First-principles data

HSE06 run on Y4AsP2Se [P2/m], biaxially strained by +1.5% in the (001) plane finished: volume = 24 Å³ per atom
PET-OMAD-S (machine-learned potential) run on Sr3MgO [Pm-3m] finished: bulk modulus = 37 GPa
SevenNet-l3i5 (machine-learned potential) run on ZnHfAs2 [R-3m] (remark: without LO-TO splitting) finished: top optical phonon = 205 cm⁻¹
PBEsol run on Li3Sb [Fm-3m] finished: calculated smallest direct gap = 2.437 eV [measured: Li3Sb (Fm-3m): smallest direct gap = 3.1 eV (film, optical)]
r²SCAN run on CuAlSnTe4 [I-4] finished: hole mass (harmonic mean over directions) = 0.285 m_e
B1WC run on ScAlPAs [R3m], biaxially strained by +1% in the (11-20) plane finished: calculated band gap = 1.6 eV
PBEsol run on YAl2ScO6 [P1] (remark: without LO-TO splitting) finished: top optical phonon = 750 cm⁻¹
r²SCAN run on TaNbMn2 [P4/mmm] finished: lowest optical phonon at the zone centre (negative if imaginary) = 115.8 cm⁻¹
r2SCAN+D3(BJ) run on InSbSe3 [Cmc2_1], uniaxial strain ε = +3% along [100] finished: energy relative to the unstrained cell = 5.011 meV/atom, uniaxial stress, positive in tension = 1.960 GPa
SG4 run on Nb8Ni3Ru [C2/m] finished: density of states within about 0.4 eV of the Fermi level = 0.979 states/eV per atom
HSE06 run on Hf2InC [R3m] finished: volume = 18 Å³ per atom
AM05 run on Ti2Ru3Al [P4/mmm], biaxially strained by +3.6% in the (001) plane finished: volume = 14 Å³ per atom
r²SCAN run on MgZnHgO3 [P2/m], uniaxial strain ε = +2% along [001] finished: lattice constant a = 5.396 Å, lattice constant b = 3.111 Å, lattice constant c = 8.849 Å, density = 7.898 g/cm³, mean distance to the nearest neighbour = 2.051 Å, mean transverse strain = -1.121 %
PBEsol run on PtCu2Zn3 [P4/mmm] finished: density of states within about 0.2 eV of the Fermi level = 0.251 states/eV per atom, shear modulus (Hill average) = 48.89 GPa, Young's modulus (Hill average) = 132.5 GPa, elastic constant C11 = 213.3 GPa, elastic constant C12 = 114.6 GPa, elastic constant C13 = 145.2 GPa
r²SCAN run on chromous oxide (CrO) [P4_2/mmc] (remark: not the ground state) finished: volume = 12 Å³ per atom
r²SCAN run on zincblende aluminium antimonide (remark: without LO-TO splitting) finished: top optical phonon = 314 cm⁻¹ [measured: highest zone-centre phonon = 319 cm⁻¹ (infrared reststrahlen reflectivity)]
PET-MAD-S 1.6 (machine-learned potential) run on MgScNO [P4/mmm], uniaxial strain ε = +2.4% along [001] finished: volume = 11 Å³ per atom
LAK run on LuIr2Al3 [P6/mmm] finished: density of states within about 0.2 eV of the Fermi level = 0.518 states/eV per atom
HSE06 run on Cu3Zn2Al [Cmmm] finished: calculated band gap = 0.0 eV
DSH run on CaGa2O4 [Cmcm] finished: calculated band gap = 5.6 eV
LDA run on B11 TiAg [P4/nmm] finished: energy of formation = -0.1 eV per atom [measured: formation enthalpy = -3.199 kJ/mol (powder, direct synthesis calorimetry)]
vdW-DF-cx run on In2GeTe [I-42d], biaxially strained by -1.6% in the (001) plane finished: volume = 33 Å³ per atom
r2SCAN+D3(BJ) run on Mg2SiS4 [Fd-3m] finished: lowest optical phonon at the zone centre (negative if imaginary) = 114.5 cm⁻¹, mean electronic relative permittivity = 5.289, long-wavelength refractive index (mean over directions) = 2.300, birefringence (extraordinary less ordinary index) = 0.000
LDA run on RuNO2F6 [Cmmm], at 6 GPa (remark: doubtful: differences from other cells or methods may come from unequal k-meshes, smearings or other settings) finished: largest spin moment on one atom = 1.896 μB